Computed values

| Formula | Space group | System | experimental value | Theory | Remark | Result |
|---|---|---|---|---|---|---|
| ZrCo2 | Fd-3m | - | - | DFT-PBE | - | density of states within about 0.4 eV of the Fermi level 1.241 states/eV per atom |
| ordered Ta0.5Nb0.5W | #10 | Zr substitutional on Ta (Zr_Ta), 12.5% Zr doping | - | AM05 | - | density of states within about 0.4 eV of the Fermi level 0.691 states/eV per atom |
| TiTaAl4 | Amm2 | Zr substituting for Ti, 16.7% Zr | - | DFT (r2SCAN) | - | lattice constant a 3.992 Å; lattice constant b 3.920 Å; lattice constant c 12.24 Å; mean distance from the doped site to its 12 nearest neighbours 2.871 Å; change in volume per atom 1.208 % |
| Sn | Fm-3m | (111) surface, 13.9 Å film | Sn (I41/amd): mean surface energy 0.673 J/m² (at melting point, in vacuum, zero creep) | DFT (r2SCAN) | - | surface energy 0.3 J/m² |
| fcc Ir | Fm-3m | neutral C interstitial, 27-atom cell, from the pure elements | - | DFT-PBE | doubtful: it includes the strain energy of another functional's geometry | formation energy 3.0 eV |
| (11-20) Al2GaN3 surface | #156 | thickness t = 6.2 Å | Al2GaN3 (alloy, P63mc): band gap 4.87 eV (film, optical transmittance and reflectance) | HSE06@PBE | - | calculated smallest direct gap 3.435 eV |
| CaCd2P2 | #164 | - | - | PET-OMAD-S+D3(BJ) (machine-learned potential) | - | formation energy -0.6 eV per atom |
| (110) CGeSi4 surface | #2 | thickness t = 13.8 Å | - | DFT-PBE | doubtful: the gap is so narrow that the bands may be crossed or inverted | calculated band gap 0.1 eV |
| BiSbSnTe4 | #160 | free-standing 2D crystal, 1L nanosheet | - | HSE03 | - | calculated band gap 0.8 eV |
| AlO3Y | #155 | - | - | HSE06@PBE | - | calculated band gap 5.9 eV |
| AgGaMg2S4 | #31 | - | - | DFT (r2SCAN) | - | lattice constant a 8.074 Å; lattice constant b 6.757 Å; lattice constant c 6.485 Å; density 3.327 g/cm³; mean distance to the nearest neighbour 2.353 Å; mean distance from S to its 4 nearest neighbours 2.436 Å |
| AlCl3 | #12 | ε_biaxial = -1.5%, strain plane (001) | - | PBEsol+D3(BJ) | - | calculated widest gap near the Fermi level 5.056 eV; calculated gap between filled and empty levels 5.056 eV |
| Ge2MoSi2W | #8 | neutral Si vacancy (V_Si) (next to 5 Ge, 3 Mo and 2 W), relative to the pure elements, supercell of 36 atoms | - | PET-MAD-S 1.6 (machine-learned potential) | - | formation energy 1.3 eV |
| Ge10SiSn | #6 | neutral Ge vacancy (V_Ge) (site 10 of 10), 24-atom host supercell | - | DFT (r2SCAN) | - | density of states within about 0.4 eV of the Fermi level 0.195 states/eV per atom |
| PdNiGeSi | Pmm2 | - | - | SevenNet-0 (machine-learned potential) | - | bulk modulus 149 GPa |
| (110) zinc-blende AlP surface | #216 | thickness t = 11.7 Å | - | TPSS | doubtful: it includes the strain energy of another functional's geometry | surface energy 0.9 J/m² |